Calculated properties

1. rhombohedral Sn2K2O3 (#166): DFT-PBEsol hole conductivity effective mass (directional harmonic mean) 0.224 m_0
2. SnSi4Ge5 (#8), ε_[001] = +2.4%, uniaxial: DFT-PBEsol cell volume per atom 23.0 Å³ per atom
3. Ta2SnMnO8 (#12), under biaxial strain of +2.4% in the (100) plane: DFT-r2SCAN theoretical electronic band gap 1.71 eV
4. Nb6CN2 (P-3m1): AM05 (remark: doubtful: it includes the strain energy of another functional's geometry) heat of formation -0.88 eV atom⁻¹
5. cubic STO, 3 GPa: DFT-HSE06 theoretical minimum direct band gap 3.596 eV [experimental value: SrTiO3 (perovskite, Pm-3m) at ambient pressure: smallest direct gap 3.75 eV (ellipsometry)]
6. ZnMgSe2 (#166): DFT (LDA) (remark: doubtful: the cell is unstable against strain in DFT) bulk modulus B_0 77 GPa
7. BC2N (#25), uniaxial ε_[010] = +4.5%, ε_⊥ = 0: DFT-PBE wavenumber of the lowest-lying optical phonon at the Brillouin zone centre (negative if imaginary) 503.5 cm-1, direction-averaged optical dielectric constant 6.140
8. Fe2BiRuO6 (#146): PET-OMat-S (machine-learned potential) (remark: not the ground state) wavenumber of the lowest-lying optical phonon at the Brillouin zone centre (negative if imaginary) 99.17 cm-1
9. Sn2PbBaF8, freestanding sheet, isotropic in-plane strain of +1.5%: PBE+D3(BJ) strain energy 2.309 meV atom⁻¹, average in-plane stress σ_2D (+ tensile, − compressive) 0.845 N/m
10. Pb6HgZnTe8 (P2/m): SevenNet-l3i5 (machine-learned potential) wavenumber of the lowest-lying optical phonon at the Brillouin zone centre (negative if imaginary) -67.10 cm-1
11. Ag6Mg (#139), ε_[100] = -1%, uniaxial: EAM (force field) strain energy 0.461 meV atom⁻¹, uniaxial stress (tension positive) -0.868 GPa
12. tin(IV) nitride (#220): PET-OMAD-S (machine-learned potential) cell volume per atom 14.7 Å³ per atom
13. GaAl6P7 (R3m): DFT-r2SCAN (remark: doubtful: it includes the strain energy of another functional's geometry) heat of formation -0.71 eV atom⁻¹
14. CaNaBr3 (#221): DFT-r2SCAN electron effective mass m* 0.44 m_0
15. GaIn2As3 (#119): DFT-PBE (remark: doubtful) elastic constant C44 36.21 GPa, polycrystalline Poisson's ratio ν (Hill average) 0.276, Vickers hardness (empirical model) 4.118 GPa, longitudinal wave speed c_L in a polycrystal 4.096 km s⁻¹, transverse wave speed c_T in a polycrystalline solid 2.279 km s⁻¹, θ_D^el 249.9 K
16. VMnO2S2 (#6): DFT-PBEsol net magnetic moment μ 0.56 μB/atom
17. chromium(III) iodide (#148): r²SCAN+rVV10 (remark: without LO-TO splitting) highest Γ-point phonon frequency 253 cm-1
18. ScNaO2 (#141), 4.5 GPa: DFT-HSE06 theoretical minimum direct band gap 5.330 eV
19. WSeTe (P-3m1): HSE06@PBE theoretical minimum direct band gap 1.757 eV
20. zinc tin nitride (#187): PBE+D3(BJ) cell volume per atom 14.9 Å³ per atom
21. Cr3PO7 (#160): PET-OMat-S (machine-learned potential) wavenumber of the lowest-lying optical phonon at the Brillouin zone centre (negative if imaginary) -191.9 cm-1
22. Zr2CaPbO6 (#65): DFT-r2SCAN (remark: doubtful) electron effective mass m* 0.67 m_0
23. SnSi2O6 (C222): PET-OMat-S (machine-learned potential) cell volume per atom 16.5 Å³ per atom
24. PbTiO3 (Amm2), -0.75% biaxial strain in the (001) plane: DFT-PBE cell volume per atom 12.9 Å³ per atom [experimental value: unstrained PbTiO3 (P4mm): volume 12.66 Å³/atom (90 K, diffraction)]
25. wurtzite boron phosphide (#186): DFT-PBE cell volume per atom 12.0 Å³ per atom [experimental value: BP (F-43m): volume 11.68 Å³/atom (diffraction)]
26. TiZrBa2O6 (#123): SevenNet-l3i5 (machine-learned potential) heat of formation -3.15 eV atom⁻¹
27. TiFe2SrO6 (#155): DFT-PBEsol (remark: not the ground state) cell volume per atom 10.4 Å³ per atom
28. CuGeSeTe (#123): DFT-r2SCAN cell volume per atom 21.2 Å³ per atom
29. VTiO4 (#31), under biaxial strain of +1% in the (001) plane: DFT-PBEsol cell volume per atom 10.1 Å³ per atom
30. Al3Ga2In2P7 (#119), ε_[001] = -2%, uniaxial: DFT (LDA) electron effective mass m* 0.33 m_0
31. W2SSe3 (#156): GW (G₀W₀@LDA) (remark: doubtful) theoretical electronic band gap 1.19 eV
32. InBiSnTe4, freestanding sheet, isotropic in-plane strain of +1.5%: HSE06@PBE (remark: doubtful) E_vac − E_CBM 4.49 eV